- Na2PbGeCl6 (R3): hybrid DFT (HSE06) volume 30.0 Å³ per atom
- ErAgTe2 (P-42_1m): DFT-PBEsol volume 28.2 Å³ per atom
- Na3Cu3P2Se2S6 (P1): DFT (r2SCAN) volume 20.9 Å³ per atom
- cupric oxide (P4/nmm): rev-vdW-DF2 volume 11.8 Å³ per atom; vs measured: CuO (C2/c): volume 9.85 Å³/atom (diffraction)
- CrIr3Ru2 (Amm2): DFT-PBEsol volume 13.3 Å³ per atom
- Ga6PSb3As2 (C2): PBE0-1/3 volume 25.0 Å³ per atom
- Mg3CdCu6Ga2 (P3m1): SevenNet-l3i5 (machine-learned potential) volume 15.0 Å³ per atom
- Cs4STe (R-3m): DFT-PBEsol (remark: doubtful: it relaxed to a cell whose proportions differ from the given one's by over 8%) volume 49.7 Å³ per atom